Computed values

DFT-PBEsol gives Au₃NbTe₄ (gold niobium telluride) [Ima2, no. 46] a V/N of 27 Å³ per atom.

DFT-r2SCAN predicts that ScCo₃B₂ (scandium cobalt boride) [P6/mmm, no. 191] has a V/N of 10 Å³ per atom. In experiments on ScCo3B2 (P6/mmm), the volume is 10.23 Å³/atom (diffraction).

rVV10 predicts that As1 Ba1 F1 Te2 [C2/m, no. 12] has a V/N of 30 Å³ per atom.

r²SCAN+rVV10 predicts that C₁₄H₁₄N₄O₄ [P1̄, no. 2] (under an applied pressure of 1 GPa) has a V/N of 9 Å³ per atom. As measured, C14H14N4O4 (P-1) at ambient pressure has a volume of 9.93 Å³/atom (298 K, diffraction).

EAM (force field) predicts that L12 Ni₃Fe [Pm3̄m, no. 221] ((111) plane strained biaxially by +1.5%) has a V/N of 11 Å³ per atom. When unstrained Ni3Fe (Pm-3m) is measured, the volume is 11.14 Å³/atom (diffraction).

TPSS predicts that SrPbW₂O₈ (strontium lead tungsten oxide) [I4̄, no. 82] has a V/N of 15 Å³ per atom.

DFT-PBEsol gives Zr3Pt4Sb4 [I-42m] a V/N of 23 Å³ per atom.

DFT-PBEsol predicts that intermetallic LaPt₂Sn₂ [P4/nmm, no. 129] has a V/N of 22 Å³ per atom.

PET-MAD-S 1.6 (machine-learned potential) predicts that SrYF₅ (strontium yttrium fluoride) [C2/c, no. 15] has a V/N of 14 Å³ per atom.

DFT-r2SCAN predicts that NaMoF₆ (sodium molybdenum fluoride) [Fm3̄m, no. 225] has a V/N of 18 Å³ per atom. Experimentally, it has a volume of 17.19 Å³/atom (diffraction).

DFT-r2SCAN predicts that Zr₅Te₄ (zirconium telluride) [I4/m, no. 87] ((001) plane strained biaxially by +0.8%) has a V/N of 26 Å³ per atom. In the lab, unstrained Zr5Te4 (I4/m) shows a volume of 24.74 Å³/atom (293 K, diffraction).

DFT-HSE06 gives δ-TaN (under an applied pressure of 5 GPa) a V/N of 10 Å³ per atom. Experiment gives TaN (P6/mmm) at ambient pressure a volume of 11.31 Å³/atom (diffraction).